DFT results

2H-ZnSe(10-10), 7.0 Å film / GLLB-SC / theoretical minimum direct band gap: 3.254 eV [lab value: bulk ZnSe (wurtzite, P63mc): band gap = 2.8 eV]
NbGaO4 [#12] / HSE06@PBE / theoretical minimum direct band gap: 5.843 eV
AlGaN2(11-20) [#156], 4.7 Å film / RPBE / theoretical minimum direct band gap: 1.723 eV
cubic BP(110), 16.0 Å film / HSE / theoretical minimum direct band gap: 2.340 eV [lab value: BP (F-43m): smallest direct gap = 4.25 eV (film, photo- and electroreflectance)]
AgBaAs(11-20) [#194], 6.8 Å film / HSE / theoretical minimum direct band gap: 0.517 eV
Li5NaP2(11-20) [#156], 4.3 Å film / HSE / theoretical minimum direct band gap: 1.198 eV
Mg2SSe(11-20) [#156], 10.3 Å film / GGA-PBEsol / theoretical minimum direct band gap: 2.974 eV
PtSn2SSe5 [#8], nanosheet, 1 layer / HSE / theoretical minimum direct band gap: 2.397 eV
Bi2BrI5 [#8] / HSEsol / theoretical minimum direct band gap: 2.815 eV
BN, slab cut parallel to the (110) plane, about 8 Å thick / PBE0@PBE / theoretical minimum direct band gap: 5.341 eV
zinc-blende ZnO(110), 4.9 Å film / HSE06@PBE / theoretical minimum direct band gap: 3.131 eV [lab value: bulk ZnO (zinc blende, F-43m): band gap = 3.27 eV]
GaAlNAs [R3m], (11-20) surface, 5.4 Å film / GGA-PBEsol / theoretical minimum direct band gap: 0.553 eV
InCuO2(11-20) [#156], 5.2 Å film / GGA-PBE (remark: doubtful: the gap is so narrow that the bands may be crossed or inverted) / theoretical minimum direct band gap: 0.101 eV
Al2NP [R3m] / HSE / theoretical minimum direct band gap: 0.206 eV
1T-HfS2 [P-3m1], sheet, 3 layers / LAK / theoretical minimum direct band gap: 2.536 eV
LaSO [#64] / GGA-PBEsol / theoretical minimum direct band gap: 1.938 eV